First-principles data

formula; space group; case; lab value; functional; mean atomic volume [Å^3/atom]
Nb3VCN2; Immm, No. 71; -; -; PBEsol; 11.3
CaYPt2; P4/mmm, No. 123; -1.5% uniaxial strain along [001]; -; MS0; 21.0
Pb3Ge4; R-3m, No. 166; -; -; r2SCAN; 30.6
LiZrCu4; F-43m, No. 216; -; -; r2SCAN; 13.8
Mn2FeSn; F-43m, No. 216; -; -; HSE06; 17.0
Ca4PbTe5; I4/mmm, No. 139; -; -; r2SCAN; 33.1
La2PtTe; R-3m, No. 166; -; -; PBEsol; 29.8
CdMg2Cu2; I4/mmm, No. 139; -; -; optB88-vdW; 18.5
RbFeSe2; C2/c; -; -; MACE-MPA-0 (machine-learned potential); 28.8
Cu2HgGeSTe2Se; Cm, No. 8; -; -; PET-OMat-S (machine-learned potential); 25.8
AgSbO3; C2/m, No. 12; -; AgSbO3 (Fd-3m): volume 13.44 Å³/atom (298 K, diffraction); PBEsol; 14.1
LiCaAs; P63/mmc, No. 194; -; -; revTPSS; 20.7
VZr2Se2S4; C2/m, No. 12; -; -; r2SCAN+D3(BJ); 22.1
TaNbSi2As2; P4mm, No. 99; -; -; r2SCAN+SOC; 16.1
IrRhCuGa; F-43m, No. 216; -; -; PBEsol; 13.1
Na2SnGeCl6; R3; -; -; r2SCAN; 30.2